DFT results

Experiment gives Bi2Se2Te (alloy, R-3m) at ambient pressure a band gap of 0.25 eV (ARPES at 10-80 K). skippenite (Bi2Se2Te) [R-3m] (at 1.5 GPa) was studied in HSE06+D3(BJ), where its computed energy gap equals 0.99 eV.
Experiment gives Be2Ti (Fd-3m) a band gap of 0 eV (a metal, no gap). Within DFT (r2SCAN), Be2Ti [P6/mmm] is found to have a computed energy gap of 0.00 eV.
Within DD-r2SCANH, AgGaP2S6 [C2] is found to have a computed energy gap of 2.29 eV.
Within hybrid DFT (HSE06), Ge2Sn4Se5Te [P3m1] (-1.5% biaxial strain in the (11-20) plane, other dimensions held) is found to have a computed energy gap of 0.34 eV.
In experiments on unstrained Bi4O7 (P-1), the band gap is 1.89 eV (optical gap quoted from earlier work). Within hybrid DFT (HSE06), Bi4O7 [P-1] (biaxial ε∥ = -3%, (100) plane) is found to have a computed energy gap of 2.08 eV.
Cd2STe [P-4m2] (+1.2% uniaxial strain along [100]) was studied in B3LYP, where its computed energy gap equals 1.55 eV.
Within hybrid DFT (HSE06), CaNiZn [Imma] is found to have a computed energy gap of 0.00 eV.
Within hybrid DFT (HSE06), scheelite-type barium tungsten oxide ([110]–[001] shear strain: +3.6%) is found to have a computed energy gap of 6.41 eV.
Measurements on Sn2TiO4 (P42/mbc) find a band gap of 1.5 eV (powder, surface photovoltage spectroscopy). Within CAM-B3LYP, Sn2TiO4 [P-3m1] is found to have a computed energy gap of 5.24 eV.
Within hybrid DFT (HSE06), NaAlSnTeSe3 [P1] (at 4 GPa) is found to have a computed energy gap of 2.61 eV.
Within OFR2, C2CdN2S2 [P21/c] is found to have a computed energy gap of 3.07 eV.
Mg3BN3 [P4/mmm] (+2% uniaxial strain along [001]) was studied in vdW-DF3-opt1, where its computed energy gap equals 0.39 eV.